We ran PET-OMat-S+D3(BJ) (machine-learned potential) on Ga5P2Sb3 (I-4m2) and found that its volume is 25 Å³/atom.

When Sr2Mg5Ga3 (Amm2) is calculated with DFT (PBEsol), the DOS near E_F (about ±0.4 eV) is 0.529 states/eV per atom and the maximum zone-centre vibrational frequency of the computational cell is 275.0 cm^-1.

When FeNb2 (P-3m1) is calculated with HSE12s (remark: doubtful: a missing or small moment may come from starting with too little spin, or none), the lowest Γ-point phonon frequency excluding acoustic modes (imaginary reported as negative) is 186.3 cm^-1.

We ran BEEF-vdW on Zn2MgO3 (P3m1) ((0001) in-plane biaxial strain of +3%) and found that its E_strain is 15.61 meV atom⁻¹ and its mean in-plane stress (negative in compression) is 6.739 GPa.

We ran HLE16 on GaO (Immm) (at 4 GPa) and found that its computed minimum direct energy gap is 2.763 eV.

When YOF (P2_1/c) is calculated with hybrid DFT (HSE06), the computed E_g is 6.7 eV. In experiments on YOF (R-3m), the band gap is 7.2 eV (powder).

We ran hybrid DFT (HSE06) on Al3Ru2 (I4/mmm) (shear strain of +3.38% between the [100] and [001] directions) and found that its lowest Γ-point phonon frequency excluding acoustic modes (imaginary reported as negative) is 146.8 cm^-1.

When InTi8 (I4/mmm) is calculated with hybrid DFT (HSE06), the formation enthalpy is -0.1 eV per atom.

We ran PET-OMat-S (machine-learned potential) on ordered BaGa2Te2.5Se1.5 (Pm) and found that its formation enthalpy is -0.9 eV per atom.

We ran hybrid DFT (HSE06) on Co3TlAl2 (P4/mmm) and found that its volume is 13 Å³/atom.

We ran HSEsol on ordered In0.5Ga0.5As0.25P0.5Sb0.25 (P2) (at a pressure of 0.5 GPa) and found that its computed E_g is 0.5 eV.

We ran DFT (r2SCAN) on PdCoHf2Ge2 (P3m1) and found that its DOS near E_F (about ±0.2 eV) is 0.456 states/eV per atom, its directionally averaged bare plasma frequency is 2.561 eV, its intraband plasma frequency ω_p (E ∥ ab) is 2.974 eV, its bare c-axis plasma frequency ω_p,c is 1.413 eV, its ρ_0λ averaged over transport directions is 24.27 10⁻¹⁶ Ω m² and its (ρλ)_ab is 18.43 10⁻¹⁶ Ω m².

When Bi2Ga3CuTe2 (P-4m2) is calculated with DFT (PBEsol), the K_0 is 47 GPa.

We ran DFT (PBEsol) on BiGaO3 (Pcca) (+0.75% biaxial strain in the (010) plane) and found that its computed E_g is 1.8 eV.

We ran MACE-MPA-0 (machine-learned potential) on Lu4N2O3 (C2/m) and found that its K_0 is 139 GPa.

We ran hybrid DFT (HSE06) on Lu3GeS2 (P-3m1) and found that its formation enthalpy is -1.7 eV per atom.

When AgScSe2 (R3m) is calculated with RPA@r2SCAN, the formation enthalpy is -1.2 eV per atom.

We ran DFT (r2SCAN) on scheelite-type VLuO4 (I4_1/a) (at a pressure of 20 GPa) and found that its volume is 10 Å³/atom. Measurements on VLuO4 (I41/amd) at ambient pressure find a volume of 12.80 Å³/atom (298 K, diffraction).

When γ-SeO2 is calculated with rVV10, the lowest Γ-point phonon frequency excluding acoustic modes (imaginary reported as negative) is 24.24 cm^-1.

When NiHfP (P-6m2) ((0001) in-plane biaxial strain of +2.4%) is calculated with DFT (r2SCAN), the unit-cell edge length a is 3.811 Å, the c-axis lattice parameter is 3.505 Å, the density is 10.10 g/cc, the mean nearest-neighbor separation is 2.405 Å, the distance from phosphorus to the closest atom in its first coordination shell is 2.200 Å and the d_max from P to its first coordination shell is 2.200 Å.

When Ba2CrNbS4O2 (I4/mmm) is calculated with hybrid DFT (HSE06) (remark: not the ground state; doubtful: the cell and its end members may not have kept one structure), the alloy formation enthalpy from the Fm-3m parent compounds Ba2CrNbO6 and Ba2CrNbS6 is 41.70 meV atom⁻¹.

We ran DFT (r2SCAN) on GdKTe2 (R-3m) (+1.6% axial strain in the [0001] direction) and found that its maximum site-projected spin moment is 7.059 μB, its E_strain is 1.066 meV atom⁻¹ and its uniaxial stress (+ tensile, − compressive) is 0.591 GPa.

We ran DFT (r2SCAN) on SnCdCuAgSeS3 (P1) and found that its CBM effective mass is 0.07 m_0.

We ran HISS on Nb2Pd (I4/mcm) (remark: doubtful: the average over energy may be far from the value at the Fermi level itself, and can even change the other way) and found that its DOS near E_F (about ±0.2 eV) is 0.800 states/eV per atom.

We ran PBEsol+DMFT on Zr3TiN4 (Pmm2) and found that its largest screened d-shell local moment in the paramagnetic phase is 0.081 μB, its highest instantaneous on-site magnetic moment of the d electrons is 1.400 μB and its quasiparticle mass enhancement factor m*/m_b is 1.057.

When Cu3PdHf2 (P4mm) is calculated with AM05 (remark: doubtful: it includes the strain energy of another functional's geometry), the formation enthalpy is -0.3 eV per atom.

When VMoCr2N4 (P3m1) (+2.4% biaxial (0001) strain at constant perpendicular cell length) is calculated with HSEsol+SOC, the computed E_g is 0.0 eV.

We ran BEEF-vdW on PbRb4P2 (R-3m) and found that its volume is 46 Å³/atom.

We ran HSEsol on cubic NbBaO3 (at a pressure of 5 GPa) and found that its DOS near E_F (about ±0.2 eV) is 0.170 states/eV per atom.

We ran rev-vdW-DF2 on MnP-type VS and found that its DOS near E_F (about ±0.4 eV) is 0.880 states/eV per atom.

We ran MACE-MPA-0 (machine-learned potential) on Li3SbTe4 (I-42m) and found that its volume is 32 Å³/atom.

We ran DFT (r2SCAN) on ordered MoOI0.5Br1.5 (P1) and found that its spin polarization near the Fermi level is 15.15 %.